According to PBE+U, SrMn2O4 (Pnma) has a lattice constant a of 9.497 Å, a lattice constant b of 3.227 Å and a lattice constant c of 10.88 Å.

At the GGA-PBE level, CuAu-ordered Ga2AsP (P-4m2) (ε_biax = +2% in the (001) plane) shows a lattice constant a of 4.056 Å, a lattice constant c of 5.529 Å, a density of 4.479 g/cm³, a mean distance to the nearest neighbour of 2.440 Å, a shortest distance from As to its first shell of neighbours of 2.483 Å and a longest distance from As to its first shell of neighbours of 2.483 Å.

At the PBE+D3(BJ) level, WMoS2Se2 (P3m1) (+0.75% biaxial strain in the (0001) plane) shows a lattice constant a of 3.236 Å, a lattice constant c of 12.39 Å, a density of 7.412 g/cm³, a mean distance to the nearest neighbour of 2.453 Å, a shortest distance from Se to its first shell of neighbours of 2.526 Å and a longest distance from Se to its first shell of neighbours of 2.533 Å.

According to r²SCAN, cubic perovskite cesium calcium tribromide (Pm-3m) has a lattice constant a of 5.714 Å, a density of 3.673 g/cm³ and a mean distance to the nearest neighbour of 3.094 Å. In experiments on CsCaBr3 (Pm-3m), a = 5.69 Å. In experiments on CsCaBr3 (Pm-3m), the density is 3.72 g/cm³ (Eu2+-doped).

At the GGA-PBEsol level, AgCuSe (Cmcm) (at 5 GPa) (remark: doubtful) shows a lattice constant a of 4.085 Å, a lattice constant b of 7.060 Å, a lattice constant c of 7.105 Å, a density of 8.116 g/cm³, a mean distance to the nearest neighbour of 2.422 Å and a shortest distance from Cu to its first shell of neighbours of 2.345 Å. Measurements on AgCuSe (eucairite) at ambient pressure find a density of 7.7 g/cm³.

At the GGA-PBE level, MgMn2Se3 (Cmcm) (ε_biax = -1.5% in the (001) plane) shows a lattice constant a of 3.764 Å, a lattice constant b of 19.58 Å, a lattice constant c of 6.345 Å, a density of 5.272 g/cm³, a mean distance to the nearest neighbour of 2.678 Å and a shortest distance from Se to its first shell of neighbours of 2.664 Å.

According to GGA-PBE, ZrTa3Si2 (Pmc2_1) (ε_biax = -1.5% in the (001) plane) has a lattice constant a of 5.072 Å, a lattice constant b of 6.189 Å, a lattice constant c of 6.363 Å, a density of 11.48 g/cm³, a mean distance to the nearest neighbour of 2.608 Å and a shortest distance from Zr to its first shell of neighbours of 2.703 Å.

According to PBE+U, Gd3Y2Zn2 (P6_3/mmc) has a lattice constant a of 9.533 Å and a lattice constant c of 9.896 Å.

According to PBE+D3(BJ), CoSnH3 (Cmcm) (+1.5% [001] uniaxial strain) has a lattice constant a of 3.222 Å, a lattice constant b of 13.18 Å, a lattice constant c of 4.755 Å, a density of 5.944 g/cm³, a mean distance to the nearest neighbour of 1.482 Å and a shortest distance from H to its first shell of neighbours of 0.919 Å.

According to r²SCAN, Nb2MoO6 (P4_2/mnm) (-1.5% [001] uniaxial strain) has a lattice constant a of 4.944 Å, a lattice constant c of 8.454 Å, a density of 6.070 g/cm³, a mean distance to the nearest neighbour of 2.014 Å, a shortest distance from Mo to its first shell of neighbours of 2.054 Å and a longest distance from Mo to its first shell of neighbours of 2.098 Å.

According to GGA-PBEsol, 8H-SiC (P63mc) (-1% biaxial strain in the (0001) plane) has a lattice constant a of 3.050 Å, a lattice constant c of 20.19 Å, a density of 3.274 g/cm³, a mean distance to the nearest neighbour of 1.872 Å, a shortest distance from Si to its first shell of neighbours of 1.872 Å and a longest distance from Si to its first shell of neighbours of 1.891 Å. As measured, unstrained SiC (8H, P63mc) has a = 3.079, c = 20.147 Å. As measured, unstrained SiC (phase not stated) has a density of 3.21 g/cm³ (platelets).

At the GGA-PBE level, CdZnTe2 (P3m1) (ε_biax = +0.5% in the (0001) plane) shows a lattice constant a of 4.518 Å, a lattice constant c of 7.413 Å, a density of 5.486 g/cm³, a mean distance to the nearest neighbour of 2.727 Å, a shortest distance from Cd to its first shell of neighbours of 2.820 Å and a longest distance from Cd to its first shell of neighbours of 2.848 Å.

At the r²SCAN level, ZrTi3Si4 (Cmc2_1) (ε_biax = -3% in the (100) plane) shows a lattice constant a of 7.511 Å, a lattice constant b of 9.862 Å, a lattice constant c of 6.455 Å, a density of 4.823 g/cm³, a mean distance to the nearest neighbour of 2.469 Å and a shortest distance from Zr to its first shell of neighbours of 2.588 Å.

According to r²SCAN, Pb3GeSn2 (P3m1) (at a pressure of 6 GPa) has a lattice constant a of 4.464 Å, a lattice constant c of 11.19 Å, a density of 8.009 g/cm³, a mean distance to the nearest neighbour of 2.708 Å, a shortest distance from Sn to its first shell of neighbours of 2.582 Å and a longest distance from Sn to its first shell of neighbours of 2.799 Å.

At the GGA-PBEsol level, Cu3Au-type HfRh3 (at a pressure of 15 GPa) shows a lattice constant a of 3.820 Å, a density of 14.51 g/cm³, a mean distance to the nearest neighbour of 2.701 Å, a shortest distance from Rh to its first shell of neighbours of 2.701 Å, a longest distance from Rh to its first shell of neighbours of 2.701 Å and a change in volume of -5.190 %. In the lab, HfRh3 (Cu3Au type, Pm-3m) at ambient pressure shows a = 3.912 Å.

At the GGA-PBE level, C54-titanium disilicide (ε_biax = +1.5% in the (001) plane) shows a lattice constant a of 4.885 Å, a lattice constant b of 8.401 Å, a lattice constant c of 8.537 Å, a density of 3.945 g/cm³, a mean distance to the nearest neighbour of 2.549 Å and a shortest distance from Si to its first shell of neighbours of 2.542 Å. When TiSi2 (Fddd) is measured, a = 4.8, b = 8.268, c = 8.552 Å (diffraction, on the paper's own axes). When unstrained TiSi2 (Fddd) is measured, the density is 4.12 g/cm³ (X-ray density).